Computed values

## La2YLuO6 [Pm, no. 6]
MACE-MPA-0 (machine-learned potential) results
mean atomic volume: 14.9 Å³/atom

## MgAl2P2 [P6_3/mmc, no. 194], on the lattice of MgIn2P2
HSE06 results
theoretical energy band gap: 0.21 eV

## InGaAlP3 [P3m1, no. 156]
PBEsol results
reciprocal of the direction-averaged inverse hole effective mass: 0.248 mₑ
polycrystalline shear modulus in the Voigt-Reuss-Hill approximation: 41.59 GPa
polycrystalline Young's modulus (Hill): 105.9 GPa
stiffness matrix element C11: 140.6 GPa
stiffness matrix element C12: 49.58 GPa

## ScGe2BiTe5 [R3m, no. 160]
LDA results
density of states N(E) averaged over approximately EF ± 0.2 eV: 0.147 states/eV per atom

## Ni7Ga3 [C2/m, no. 12]
GAM results
density of states N(E) averaged over approximately EF ± 0.2 eV: 0.660 states/eV per atom

## Pb2GeHgTe4 [Cmmm, no. 65]
LAK results
density of states N(E) averaged over approximately EF ± 0.2 eV: 0.310 states/eV per atom

## In4GaAlAs6 [Cm], -0.8% biaxial strain in the (001) plane
r²SCAN results
maximum first-shell In–neighbour separation r_max: 2.629 Å
strain along the (001) plane normal: 0.515 %

## Cd2HgS2Se [Imm2, no. 44]
Stillinger-Weber (force field) results
incompressibility: 59 GPa

## LaV2Si2C [P4/mmm, no. 123]
WC results
theoretical energy band gap: 0.00 eV

## HfSnSe2Te2 [P3m1, no. 156], at 6 GPa
MS2 results
density of states N(E) averaged over approximately EF ± 0.4 eV: 0.285 states/eV per atom

## Co4RuAl3 [P4mm, no. 99]
PET-OMat-S (machine-learned potential) results
mean atomic volume: 12.4 Å³/atom

## Mn2IrCo2PdGa2 [P-4m2, no. 115]
r²SCAN results
a-axis lattice constant: 4.209 Å
cell parameter along the c axis: 5.910 Å
mass per unit volume: 10.56 g cm⁻³
average nearest-neighbor distance ⟨dNN⟩: 2.566 Å
shortest Ga nearest-neighbour distance: 2.567 Å
maximum first-shell Ga–neighbour separation r_max: 2.576 Å

## AlSb [Cm, no. 8]
PET-OMAD-S (machine-learned potential) results
mean atomic volume: 24.4 Å³/atom
observed: AlSb (F-43m): volume 28.86 Å³/atom (diffraction)

## stannite-type CuMn2InSe4 [I-42m], +1% uniaxial strain along [110], other dimensions held
PBEsol results
reciprocal of the direction-averaged inverse hole effective mass: 2.716 mₑ
highest spin moment of any atom: 4.022 μB
E_strained − E_unstrained: 0.606 meV per atom
uniaxial normal stress (compression negative): 0.827 GPa

## La2CuAu3Sn4 [P-4m2, no. 115], +1.6% biaxial strain in the (110) plane, other dimensions held
r²SCAN results
average nearest-neighbor distance ⟨dNN⟩: 2.877 Å
shortest Sn nearest-neighbour distance: 2.682 Å
maximum first-shell Sn–neighbour separation r_max: 2.838 Å

## WTaSSe3 [C2/m]
rev-vdW-DF2 results
density of states N(E) averaged over approximately EF ± 0.4 eV: 0.528 states/eV per atom

## Li6Pb4TaNbN8 [C2]
rev-vdW-DF2 results
remark: doubtful: it includes the strain energy of another functional's geometry
ΔHf: -0.46 eV per atom

## PtFe [R-3m, no. 166]
r2SCAN+SOC results
net magnetization: 1.69 μB per atom
observed: PtFe (P4/mmm): saturation moment per atom 1.7 μB (magnetization)

## C6F8O4 [P-1, no. 2], +1.5% uniaxial strain along [100]
PBEsol+D3(BJ) results
remark: doubtful
electron effective mass: 6.19 mₑ

## MnPd2PtNi4 [P4/mmm]
MACE-MPA-0 (machine-learned potential) results
ΔHf: -0.06 eV per atom

## TiSnPtS6 [P3m1, no. 156]
rev-vdW-DF2 results
mean atomic volume: 20.4 Å³/atom

## Pb3CdSe2Te2 [R-3m, no. 166]
PBEsol results
mean atomic volume: 29.1 Å³/atom

## Nb4W [I4/m, no. 87]
PET-OMat-S (machine-learned potential) results
mean atomic volume: 17.8 Å³/atom

## Sc2RuAu [P4/mmm]
PET-OMAD-S (machine-learned potential) results
mean atomic volume: 17.3 Å³/atom

## Ag2CdSnSe3Te [Cm, no. 8]
N12 results
mean atomic volume: 29.0 Å³/atom

## Sr4Zn8SnGeSi6 [I-42m, no. 121]
MS-B86bl results
theoretical energy band gap: 0.00 eV

## orthorhombic SiS2, -1% uniaxial strain along [001]
HSE06+D3 results
a-axis lattice constant: 5.555 Å
lattice parameter b: 10.20 Å
cell parameter along the c axis: 5.479 Å
mass per unit volume: 1.972 g cm⁻³
average nearest-neighbor distance ⟨dNN⟩: 2.122 Å
shortest S nearest-neighbour distance: 2.122 Å
observed: SiS2 (Ibam): a = 5.564 Å (structure determination, on the paper's own axes); unstrained SiS2 (Ibam): density 2020 kg/m³ (298 K)

## ordered Sn0.25Si0.75C2 [P3m1, no. 156]
PBEsol results
density of states N(E) averaged over approximately EF ± 0.4 eV: 0.100 states/eV per atom

## C24H15BiF6O8S8 [P-1, no. 2]
HSE06+D3(BJ) results
theoretical energy band gap: 0.73 eV

## LaCoSi [P4/nmm, no. 129]
r²SCAN results
ΔHf: -0.65 eV per atom

## WSn2S6 [C2/m, no. 12]
r2SCAN+rVV10 results
ΔHf: -0.52 eV per atom

## BeCu2PbTe4 [Fmm2, no. 42]
SevenNet-0 (machine-learned potential) results
ΔE vs. I-4 order: -1.389 meV per atom